Within DFT-PBEsol, the ordered Hf0.5Ti0.5S2(010) surface in Pc (18.6-Å-thick slab) is found to have a calculated direct band gap of 0.784 eV. the Pb3CdS4(11-20) surface in R-3m (10.2-Å-thick slab) was studied in DFT-HSE06, where its calculated direct band gap equals 1.207 eV. Within DFT (LDA), ordered Mo0.25W0.75S2 in R3m is found to have a calculated direct band gap of 1.681 eV. Measurements on Mo0.25W0.75S2 (alloy, P63/mmc) find an optical gap of 1.9 eV (1 layer, reflectance contrast at room temperature). Within HSE06@PBE, the (010) surface of Ge2SiN4 in P21/m (7.6 Å film) is found to have a calculated direct band gap of 2.100 eV. A (110) film of BeSnP2 (about 10 Å thick, orientation given in the ordered crystal's axes, with antimony in place of the outermost phosphorus) was studied in HSE06@PBE, where its calculated direct band gap equals 1.039 eV. Within DFT-PBE, ReSTe in F-43m (remark: doubtful: the gap is so narrow that the bands may be crossed or inverted) is found to have a calculated direct band gap of 0.711 eV. Within DFT-r2SCAN, LiCaN in Pnma is found to have a calculated direct band gap of 1.899 eV. A sheet of LaBiO2I2 in P4mm (layer count 1) was studied in HSE06@PBE, where its calculated direct band gap equals 2.951 eV.